Computed values

Task: estimate the TPSS result for RuWO4 in No. 109 (remark: doubtful: it includes the strain energy of another functional's geometry).
Answer: E_form -1.6 eV atom⁻¹

Task: estimate the SCAN result for Ba4Zr3O10 in No. 139 (remark: doubtful: it includes the strain energy of another functional's geometry).
Answer: E_form -3.6 eV atom⁻¹

Task: estimate the r2SCAN meta-GGA result for Hf5Ga2Ge3 in No. 166.
Answer: E_form -0.5 eV atom⁻¹

Task: estimate the HSE06 hybrid DFT result for Nb2W2CN2 in No. 44.
Answer: E_form -0.5 eV atom⁻¹

Q: What does r²SCAN+D3(BJ) give for LiLu2NbO6 in No. 14?
A: The E_form is -3.4 eV atom⁻¹.

Q: What does r²SCAN+D3(BJ) give for Sc4P3S in Cmmm?
A: The E_form is -1.9 eV atom⁻¹.

Q: What does r²SCAN+D3(BJ) give for ScInAl2O6 in Cm (remark: doubtful: it includes the strain energy of another functional's geometry)?
A: The E_form is -3.0 eV atom⁻¹.

Task: estimate the DFT-LDA result for C17H15AsO4 in No. 1 (remark: doubtful: it includes the strain energy of another functional's geometry).
Answer: E_form -0.2 eV atom⁻¹

Q: What does LAK give for NbAs in I41md?
A: The E_form is -0.7 eV atom⁻¹.

Experiment gives Ag0.5Au0.5 (alloy, Fm-3m) a formation enthalpy of -0.95 kcal/mol (solid solution).
Q: What does DFT (PBEsol) give for AuAg in No. 129?
A: The E_form is 0.0 eV atom⁻¹.

Q: What does SevenNet-0 (machine-learned potential) give for PtRhNi in P3m1?
A: The E_form is 0.1 eV atom⁻¹.

Task: estimate the r2SCAN meta-GGA result for HgZnSe2 in Cm (Cm order with 54% unlike pairs) (remark: doubtful: it includes the strain energy of another functional's geometry).
Answer: E_form -0.5 eV atom⁻¹

Task: estimate the rVV10 result for VSn3SSe7 in No. 156.
Answer: E_form -0.4 eV atom⁻¹

Task: estimate the GAM result for Sc5Ga4 in C2/m.
Answer: E_form -0.5 eV atom⁻¹

Task: estimate the HSE06 hybrid DFT result for YNi2Ga in No. 194 (remark: doubtful: it includes the strain energy of another functional's geometry).
Answer: E_form -0.6 eV atom⁻¹

Q: What does HSE06 hybrid DFT give for TaNb5Ir2 in No. 115 (remark: doubtful: it includes the strain energy of another functional's geometry)?
A: The E_form is -0.6 eV atom⁻¹.

Q: What does PET-OMat-S (machine-learned potential) give for Ba2GaAl in No. 160?
A: The E_form is -0.3 eV atom⁻¹.

Q: What does r2SCAN meta-GGA give for Cu2CdS4 in No. 88?
A: The E_form is -0.2 eV atom⁻¹.

Q: What does r2SCAN meta-GGA give for Zn4SnTe5 in Imm2?
A: The E_form is -0.4 eV atom⁻¹.

Task: estimate the r2SCAN meta-GGA result for CdAl2B6 in No. 191.
Answer: E_form 0.2 eV atom⁻¹

Q: What does rev-vdW-DF2 give for BiSF in P3m1?
A: The E_form is -1.3 eV atom⁻¹.

Q: What does r²SCAN+rVV10 give for C16H4F6P2Se2 in P-1 (remark: doubtful: the cell isn't fully relaxed)?
A: The E_form is -0.3 eV atom⁻¹.

Q: What does DFT (PBEsol) give for Ni4Al in No. 87?
A: The E_form is -0.3 eV atom⁻¹.

Task: estimate the DFT (PBEsol) result for CoIrF6 in No. 147.
Answer: E_form -1.5 eV atom⁻¹

In experiments on LaSb2 (Cmce), the formation enthalpy is -276 kJ/mol (300 K, direct-reaction isoperibol calorimetry).
Q: What does SevenNet-l3i5 (machine-learned potential) give for LaSb2 in Cmmm?
A: The E_form is -0.9 eV atom⁻¹.

Task: estimate the RPA@r²SCAN result for PbTaNO2 in P4mm.
Answer: E_form -1.7 eV atom⁻¹

Task: estimate the DFT (PBEsol) result for NiAuAgIn in No. 216.
Answer: E_form 0.0 eV atom⁻¹

Q: What does optB86b-vdW give for Ca6CTeCl6 in No. 123?
A: The E_form is -1.9 eV atom⁻¹.

Task: estimate the r²SCAN+rVV10 result for Hf3S5Te in No. 156.
Answer: E_form -1.7 eV atom⁻¹

Q: What does MACE-MPA-0 (machine-learned potential) give for YRu12B6 in No. 166?
A: The E_form is -0.2 eV atom⁻¹.

Task: estimate the HSE06 hybrid DFT result for Ga2Si2O7 in C2/m (remark: doubtful: it includes the strain energy of another functional's geometry).
Answer: E_form -2.5 eV atom⁻¹

Q: What does r2SCAN meta-GGA give for HfZrS2 in No. 51?
A: The E_form is -1.7 eV atom⁻¹.